Simulation summary

TiTaSi4 [F222], +1% biaxial strain in the (010) plane
functional: r2SCAN meta-GGA
lattice constant a: 4.835 Å
lattice constant b: 8.277 Å
lattice constant c: 8.674 Å
density: 6.528 g/cm³
mean distance to the nearest neighbour: 2.559 Å
shortest distance from Si to its first shell of neighbours: 2.538 Å

RuCu9Al2 [P-3m1], at 2.5 GPa
functional: DFT (PBEsol)
lattice constant a: 4.062 Å
lattice constant c: 9.940 Å
density: 8.497 g/cm³
mean distance to the nearest neighbour: 2.458 Å

BaSrRu2O6 [P4/mmm]
functional: DFT (PBE)
lattice constant a: 4.010 Å
lattice constant c: 8.012 Å
density: 6.741 g/cm³
mean distance to the nearest neighbour: 2.160 Å

NaCl-type cadmium selenide, started as rocksalt
functional: PBE+D3(BJ)
lattice constant a: 5.653 Å
density: 7.036 g/cm³
mean distance to the nearest neighbour: 2.827 Å
shortest distance from Cd to another atom: 2.827 Å
expt.: CdSe (P63mc): density 5.66 g/cm³

K3W4S12 [Im-3m], at 8 GPa
functional: DFT (PBEsol)
lattice constant a: 9.178 Å
density: 5.315 g/cm³
mean distance to the nearest neighbour: 2.445 Å
mean distance from the S site to its 2 nearest neighbours: 2.295 Å

In2GaSb2Bi [Imm2], -4.5% uniaxial strain along [001]
functional: DFT (PBEsol)
lattice constant a: 4.651 Å
lattice constant b: 4.665 Å
lattice constant c: 18.39 Å
density: 6.258 g/cm³
mean distance to the nearest neighbour: 2.761 Å
shortest distance from Ga to its first shell of neighbours: 2.699 Å

LiYMn3O8 [P3m1]
functional: PBE+U
lattice constant a: 5.815 Å
lattice constant c: 4.929 Å

CrMnTe2 [Imm2]
functional: DFT (PBE)
lattice constant a: 4.198 Å
lattice constant b: 12.11 Å
lattice constant c: 7.256 Å
density: 6.520 g/cm³
mean distance to the nearest neighbour: 2.822 Å

WMo [Imma], -2.4% uniaxial strain along [010]
functional: DFT (PBEsol)
lattice constant a: 3.162 Å
lattice constant b: 4.340 Å
lattice constant c: 8.973 Å
density: 15.09 g/cm³
mean distance to the nearest neighbour: 2.685 Å
shortest distance from W to its first shell of neighbours: 2.685 Å

SnGeTe2 [Pmn2_1], at 1 GPa
functional: rev-vdW-DF2
lattice constant a: 4.277 Å
lattice constant b: 11.82 Å
lattice constant c: 4.575 Å
density: 6.413 g/cm³
mean distance to the nearest neighbour: 2.882 Å
shortest distance from Ge to its first shell of neighbours: 2.777 Å

germanium diselenide, 2D slab
functional: DFT (PBEsol)
lattice constant a: 3.560 Å
mean distance to the nearest neighbour: 2.552 Å
height between the outermost atoms: 3.025 Å
shortest distance from Se to its first shell of neighbours: 2.552 Å
longest distance from Se to its first shell of neighbours: 2.552 Å

Pt4SiGe3 [Pm], +3% biaxial strain in the (100) plane
functional: r2SCAN meta-GGA
lattice constant a: 5.584 Å
lattice constant b: 3.782 Å
lattice constant c: 6.284 Å
density: 12.84 g/cm³
mean distance to the nearest neighbour: 2.464 Å
shortest distance from Pt to its first shell of neighbours: 2.387 Å

WMoN2 [P-6m2]
functional: DFT (PBE)
lattice constant a: 2.859 Å
lattice constant c: 11.49 Å
density: 12.57 g/cm³
mean distance to the nearest neighbour: 2.178 Å
shortest distance from W to its first shell of neighbours: 2.175 Å
longest distance from W to its first shell of neighbours: 2.200 Å

RuFe6 [C2/m], -1.5% uniaxial strain along [010]
functional: DFT (PBEsol)
lattice constant a: 16.39 Å
lattice constant b: 3.936 Å
lattice constant c: 2.482 Å
density: 9.105 g/cm³
mean distance to the nearest neighbour: 2.422 Å
shortest distance from Ru to its first shell of neighbours: 2.482 Å

K8LiAlP4 [C2/m], +0.5% biaxial strain in the (010) plane
functional: DFT (PBE)
lattice constant a: 18.34 Å
lattice constant b: 5.680 Å
lattice constant c: 9.966 Å
density: 1.527 g/cm³
mean distance to the nearest neighbour: 2.845 Å
shortest distance from P to its first shell of neighbours: 2.202 Å

Mg5ZnO6 [P31m]
functional: DFT (PBE)
lattice constant a: 5.719 Å
lattice constant c: 5.165 Å
density: 3.211 g/cm³
mean distance to the nearest neighbour: 1.988 Å
shortest distance from Mg to its first shell of neighbours: 1.983 Å
longest distance from Mg to its first shell of neighbours: 2.003 Å

Ag3Sb [Pmm2], +1.6% uniaxial strain along [100]
functional: r2SCAN meta-GGA
lattice constant a: 3.240 Å
lattice constant b: 4.680 Å
lattice constant c: 5.208 Å
density: 9.364 g/cm³
mean distance to the nearest neighbour: 2.917 Å
shortest distance from Sb to its first shell of neighbours: 2.955 Å
expt.: Ag3Sb (Pmm2): a = 3.008, b = 4.828, c = 5.214 Å (on the paper's own axes); unstrained Ag3Sb (dyscrasite, Pmm2): density 9.75 g/cm³ (X-ray density from cell)

SnGe3Se4 [C2/m], -0.5% biaxial strain in the (001) plane
functional: r2SCAN meta-GGA
lattice constant a: 13.33 Å
lattice constant b: 4.015 Å
lattice constant c: 7.107 Å
density: 5.796 g/cm³
mean distance to the nearest neighbour: 2.749 Å
shortest distance from Sn to its first shell of neighbours: 2.942 Å

PtPdSi2 [P2_1/m]
functional: DFT (PBE)
lattice constant a: 5.617 Å
lattice constant b: 3.586 Å
lattice constant c: 6.046 Å
density: 9.754 g/cm³
mean distance to the nearest neighbour: 2.445 Å
β of the conventional cell: 90.15 °

RuPdSi4 [R-3m], +0.5% biaxial strain in the (0001) plane
functional: DFT (PBE)
lattice constant a: 3.913 Å
lattice constant c: 42.74 Å
density: 5.625 g/cm³
mean distance to the nearest neighbour: 2.450 Å
shortest distance from Si to its first shell of neighbours: 2.400 Å
longest distance from Si to its first shell of neighbours: 2.705 Å

Se [Pmma], -0.75% biaxial strain in the (010) plane
functional: DFT (PBEsol)
lattice constant a: 7.829 Å
lattice constant b: 2.776 Å
lattice constant c: 4.008 Å
density: 6.022 g/cm³
mean distance to the nearest neighbour: 2.651 Å
shortest distance from Se to its first shell of neighbours: 2.651 Å
expt.: unstrained Se (metallic, P3121): density 4.79 g/cm³ (298 K)

HfTiO4 [P21]
functional: DFT (PBEsol)
lattice constant a: 4.830 Å
lattice constant b: 4.922 Å
lattice constant c: 5.077 Å
density: 7.990 g/cm³
mean distance to the nearest neighbour: 1.962 Å
β of the conventional cell: 90.08 °
expt.: HfTiO4 (Pbcn): density 7.21 g/cm³

VNbN2 [P3m1], at 10 GPa
functional: r2SCAN meta-GGA
lattice constant a: 3.485 Å
lattice constant c: 12.51 Å
density: 6.505 g/cm³
mean distance to the nearest neighbour: 1.991 Å

Sc2CuS3Se [P-6m2], +0.75% uniaxial strain along [11-20]
functional: PBE+D3(BJ)
lattice constant a: 3.744 Å
lattice constant c: 12.01 Å
density: 3.722 g/cm³
mean distance to the nearest neighbour: 2.431 Å
shortest distance from S to its first shell of neighbours: 2.168 Å
longest distance from S to its first shell of neighbours: 2.472 Å